Computed values

InUCl₆ [No. 148]; HSE06 hybrid DFT; calculated smallest direct band-gap energy Eg,dir: 2.42 eV
K₃Sm₃ThSe₈ [No. 166]; r2SCAN+rVV10 (remark: 4f levels left out); calculated smallest direct band-gap energy Eg,dir: 2.31 eV; calculated band gap with SOC: 2.15 eV; calculated spin-orbit-corrected direct band-gap energy: 2.15 eV
MgHg(SO4)2 [C2/m]; HSE06 hybrid DFT; calculated smallest direct band-gap energy Eg,dir: 4.80 eV; calculated band gap with SOC: 4.59 eV; calculated spin-orbit-corrected direct band-gap energy: 4.81 eV
NaLiGe₂Cl₆ [No. 146]; HSE06 hybrid DFT; calculated smallest direct band-gap energy Eg,dir: 4.65 eV; calculated band gap with SOC: 4.57 eV
KDyGe₂O₆ [No. 15]; r2SCAN meta-GGA (remark: 4f levels left out); calculated smallest direct band-gap energy Eg,dir: 4.30 eV
BiP₃O₉ (bismuth metaphosphate) [No. 14]; HSE06 hybrid DFT; calculated smallest direct band-gap energy Eg,dir: 6.24 eV; calculated band gap with SOC: 5.12 eV; calculated spin-orbit-corrected direct band-gap energy: 5.15 eV
BaBiF7 [Pa-3]; HSE06 hybrid DFT; calculated smallest direct band-gap energy Eg,dir: 4.27 eV; calculated band gap with SOC: 4.31 eV; calculated spin-orbit-corrected direct band-gap energy: 4.31 eV
TlAgThCl₆ [No. 163]; r2SCAN+rVV10; calculated smallest direct band-gap energy Eg,dir: 3.71 eV; calculated band gap with SOC: 3.54 eV
CsK₂CrO₄ [No. 121]; HSE06 hybrid DFT; calculated smallest direct band-gap energy Eg,dir: 2.56 eV
Nb₂NiSe₂S₄ [No. 12]; HSE06 hybrid DFT; calculated smallest direct band-gap energy Eg,dir: 0.52 eV; calculated band gap with SOC: 0.08 eV; calculated spin-orbit-corrected direct band-gap energy: 0.52 eV
TbVO₂(SeO₃)₂ [No. 11]; HSE06 hybrid DFT (remark: 4f levels left out); calculated smallest direct band-gap energy Eg,dir: 2.75 eV
LiGeSe2 [P-1]; r2SCAN meta-GGA; calculated smallest direct band-gap energy Eg,dir: 1.62 eV [lab value: band gap = 2.08 eV (UV-visible-NIR diffuse reflectance)]
K2CuPdF6 [I4/mmm]; HSE06 hybrid DFT; calculated smallest direct band-gap energy Eg,dir: 3.54 eV
Ag₂AlF₅ [No. 71]; HSE06 hybrid DFT; calculated smallest direct band-gap energy Eg,dir: 3.62 eV; calculated band gap with SOC: 3.49 eV
RbLiMgBr4 [P21/m]; r2SCAN+rVV10; calculated smallest direct band-gap energy Eg,dir: 4.57 eV
Cs₂HPO₃ [No. 62]; HSE06 hybrid DFT; calculated smallest direct band-gap energy Eg,dir: 6.56 eV; calculated band gap with SOC: 6.53 eV
Cs2UBr4F2 [C2/m]; HSE06 hybrid DFT; calculated smallest direct band-gap energy Eg,dir: 3.52 eV
Cs₃Ga₂F₉ [No. 194]; HSE06 hybrid DFT; calculated smallest direct band-gap energy Eg,dir: 8.41 eV; calculated band gap with SOC: 8.35 eV
Li3ScBr4Cl2 [C2]; HSE06 hybrid DFT; calculated smallest direct band-gap energy Eg,dir: 4.59 eV; calculated band gap with SOC: 4.53 eV
LaYGa₂O₆ [No. 26]; HSE06 hybrid DFT; calculated smallest direct band-gap energy Eg,dir: 5.63 eV; calculated band gap with SOC: 5.43 eV
MgAl₂O₄ (magnesium aluminum oxide) [No. 63]; HSE06 hybrid DFT; calculated smallest direct band-gap energy Eg,dir: 7.13 eV; calculated band gap with SOC: 7.13 eV
Li₃AmP₂ [No. 164]; HSE06 hybrid DFT; calculated smallest direct band-gap energy Eg,dir: 1.16 eV
NaHgBr₃ [No. 2]; HSE06 hybrid DFT; calculated smallest direct band-gap energy Eg,dir: 3.29 eV; calculated band gap with SOC: 3.11 eV; calculated spin-orbit-corrected direct band-gap energy: 3.24 eV
C4H10Cl2CuN2O4 [C2/c]; HSE06 hybrid DFT; calculated smallest direct band-gap energy Eg,dir: 3.78 eV
Li₃NbO₄ (lithium orthoniobate) [No. 12]; HSE06 hybrid DFT; calculated smallest direct band-gap energy Eg,dir: 3.92 eV; calculated band gap with SOC: 3.85 eV
KTbP2O7·2H2O [P21/c]; r2SCAN meta-GGA (remark: 4f levels left out); calculated smallest direct band-gap energy Eg,dir: 5.75 eV
trigonal magnesium antimonide; GW (G0W0 from r2SCAN); calculated smallest direct band-gap energy Eg,dir: 2.10 eV; renormalisation factor Z at the valence-band maximum: 0.77; quasiparticle renormalization factor Z at the CBM: 0.78; calculated band gap with SOC: 0.84 eV; calculated spin-orbit-corrected direct band-gap energy: 1.99 eV [lab value: band gap = 0.82 eV (0 K)]
NdTeCl [No. 129]; HSE06 hybrid DFT (remark: 4f levels left out); calculated smallest direct band-gap energy Eg,dir: 1.00 eV; calculated band gap with SOC: 0.69 eV; calculated spin-orbit-corrected direct band-gap energy: 0.69 eV
Na₂Zn₃F₈ [No. 12]; HSE06 hybrid DFT; calculated smallest direct band-gap energy Eg,dir: 6.89 eV; calculated band gap with SOC: 6.73 eV
AlTi4Se4S4 [F-43m]; HSE06 hybrid DFT; calculated smallest direct band-gap energy Eg,dir: 1.24 eV
PbHgBr4 [C2/m]; HSE06 hybrid DFT; calculated smallest direct band-gap energy Eg,dir: 3.10 eV; calculated band gap with SOC: 2.47 eV; calculated spin-orbit-corrected direct band-gap energy: 3.04 eV
Sr₄CaF₁₀ [No. 87]; HSE06 hybrid DFT; calculated smallest direct band-gap energy Eg,dir: 9.19 eV; calculated band gap with SOC: 9.06 eV